First-principles data

Measurements on unstrained GaS (P63/mmc) find a smallest direct gap of 3.05 eV.
Task: estimate the r²SCAN+D4 result for rhombohedral GaS (gallium sulfide) (space group R3m) (-1.5% biaxial strain in the (0001) plane).
Answer: computed Eg (direct) 2.686 eV

Task: estimate the r²SCAN+SOC result for orthorhombic NaH2SI (space group Pmma).
Answer: E_f -0.73 eV per atom

Q: What does LDA give for orthorhombic In2Ga2As3Sb (space group Fmm2)?
A: The E_f is -0.20 eV per atom.

Q: What does PBEsol give for Al (space group R-3m)?
A: The electronic density of states near the Fermi level (within about 0.4 eV) is 0.250 states/eV per atom and the ω_max(Γ) of the simulation cell is 420.8 cm⁻¹.

Task: estimate the r²SCAN result for cubic Ba3GeO5 (space group P-43m).
Answer: average volume per atom 19.2 Å³ per atom

Task: estimate the PET-MAD-S 1.6 (machine-learned potential) result for ZrTiCo2Cu2In2 (space group P-4m2) (+1.6% biaxial strain in the (110) plane) (remark: without LO-TO splitting).
Answer: ω_max(Γ) 234 cm⁻¹

Q: What does PBEsol give for trigonal Al2In4P3Sb3 (space group P3m1) (+1.6% uniaxial strain along [11-20], other dimensions held) (remark: without LO-TO splitting)?
A: The ω_max(Γ) is 415 cm⁻¹.

Q: What does PBEsol give for hexagonal intermetallic HfCu2 (space group P6/mmm)?
A: The average volume per atom is 14.5 Å³ per atom.